First-principles data

Task: estimate the HSE result for β-HgS in F4̄3m (-2.4% uniaxial strain along [111]).
Answer: volume 25.7 Å³ per atom
Experiment gives unstrained HgS (F-43m) a volume of 25.05 Å³/atom (diffraction).

Q: What does r²SCAN give for Ba5Bi2OSe in P4/mmm?
A: The elastic constant C13 is 19.27 GPa, the elastic constant C33 is 65.31 GPa, the elastic constant C44 is 17.75 GPa, the Poisson's ratio (Hill average) is 0.251, the longitudinal speed of sound in a polycrystal is 3.290 km/s and the transverse speed of sound in a polycrystal is 1.898 km/s.

Task: estimate the DFT-LDA result for intermetallic Ti₂Sn in P6₃/mmc (remark: doubtful: it includes the strain energy of another functional's geometry).
Answer: energy of formation -0.40 eV per atom

Task: estimate the TPSS result for intermetallic FeRhPd₂ in P4/mmm (on the lattice of FeRhNi2).
Answer: net moment 1.04 μB per atom

Q: What does MACE-MPA-0 (machine-learned potential) give for AgCu3Bi3 in I4mm?
A: The volume is 21.5 Å³ per atom.

Task: estimate the GGA-PBEsol result for TiNi6P in P4/mmm.
Answer: volume 10.7 Å³ per atom

Q: What does PET-OMAD-S (machine-learned potential) give for Ga₃Al₂P₄Sb in Imm2 (+1.5% biaxial strain in the (001) plane)?
A: The energy relative to the unstrained cell is 3.149 meV/atom and the mean in-plane stress, positive in tension is 1.521 GPa.

Q: What does r²SCAN give for SrTlO₃ (strontium thallium oxide) in Pm3̄m?
A: The Poisson's ratio (Hill average) is 0.309, the longitudinal speed of sound in a polycrystal is 4.994 km/s, the transverse speed of sound in a polycrystal is 2.626 km/s and the elastic Debye temperature is 353.4 K.

Task: estimate the MACE-MPA-0 (machine-learned potential) result for GdSiO in R3̄m.
Answer: volume 17.8 Å³ per atom

Task: estimate the HSE result for SrPtF₆ (strontium platinum fluoride) in Fm3̄m (+4.5% biaxial strain in the (001) plane).
Answer: computed smallest direct gap 4.742 eV, energy relative to the unstrained cell 26.00 meV/atom and mean in-plane stress, positive in tension 4.147 GPa

Task: estimate the r2SCAN+D3(BJ) result for C18H16N4O2 in P-1 (at 6 GPa).
Answer: computed smallest direct gap 1.630 eV

Q: What does GGA-PBEsol give for U2CoS5 in C2/c (+4.5% biaxial strain in the (001) plane)?
A: The lattice constant a is 14.75 Å, the lattice constant b is 6.026 Å, the lattice constant c is 6.684 Å, the density is 7.840 g/cm³, the mean distance to the nearest neighbour is 2.475 Å and the shortest distance from S to its first shell of neighbours is 2.368 Å.

Task: estimate the r²SCAN result for IrGa2 in C2/m.
Answer: volume 15.4 Å³ per atom
Measurements on IrGa2 (Cmcm) find a volume of 15.32 Å³/atom (diffraction).

Q: What does MACE-MPA-0 (machine-learned potential) give for B₅NPAs₃ in Imm2?
A: The shear modulus (Hill average) is 69.39 GPa, the Young's modulus (Hill average) is 180.9 GPa, the Poisson's ratio (Hill average) is 0.304, the Vickers hardness (empirical estimate) is 10.48 GPa, the longitudinal speed of sound in a polycrystal is 7.388 km/s and the transverse speed of sound in a polycrystal is 3.922 km/s.

Task: estimate the LAK result for MgNiC₂O₆ in R3̄.
Answer: largest spin moment on one atom 1.724 μB

Task: estimate the HSE result for intermetallic Pd₇Pb in Fm3̄m (at 2 GPa).
Answer: density of states within about 0.2 eV of the Fermi level 0.771 states/eV per atom